Simulation summary

formula & symmetry & theory & result & experiment \\
\hline
barium aluminum niobate & #123 & MACE-MPA-0 (machine-learned potential) & elastic stiffness coefficient c44 107.4 GPa; Poisson's ratio from the Hill-averaged bulk and shear moduli 0.236; polycrystalline longitudinal sound velocity 6.628 km s⁻¹; vt (polycrystal) 3.895 km s⁻¹; Debye temperature from elastic constants 540.9 K & - \\
rock salt hafnium nitride & #225 & r2SCAN & elastic stiffness coefficient c44 127.7 GPa; Poisson's ratio from the Hill-averaged bulk and shear moduli 0.258; polycrystalline longitudinal sound velocity 6.099 km s⁻¹; vt (polycrystal) 3.485 km s⁻¹; Debye temperature from elastic constants 511.2 K & C44 150 GPa (295 K, neutron scattering), Poisson's ratio 0.28 (sound velocity), Debye temperature 291 K (NaCl type, 298 K, diffraction, X-ray Debye-Waller factors) \\
TaNiAl2 & I4/mmm & PBE & elastic stiffness coefficient c44 -3.27 GPa & - \\
ordered MgSe0.5Te0.5 & #160 & MACE-MPA-0 (machine-learned potential) & elastic stiffness coefficient c44 11.79 GPa; Poisson's ratio from the Hill-averaged bulk and shear moduli 0.347; polycrystalline longitudinal sound velocity 4.245 km s⁻¹; vt (polycrystal) 2.052 km s⁻¹; Debye temperature from elastic constants 219.6 K & - \\